hybrid DFT (HSE06) run on trigonal WMoSe₂S₂ (P3m1), Bi-on-Se substitution (BiSe) (next to 3 W), 1 of 8 replaced finished: calculated width of the largest electronic gap close to EF = 0.625 eV, calculated energy gap between occupied and unoccupied states = 0.000 eV; vs experimental value: WMoSe2S2 (alloy, P63/mmc): optical gap 1.74 eV (nanostructure, UV-Vis absorbance)
PW91 run on LaPrZn6Si4 (P6/mmm) (remark: doubtful: the run may have ended in a false, metastable or unconverged electronic or spin state) finished: magnetic moment per atom = 0.2 μB per atom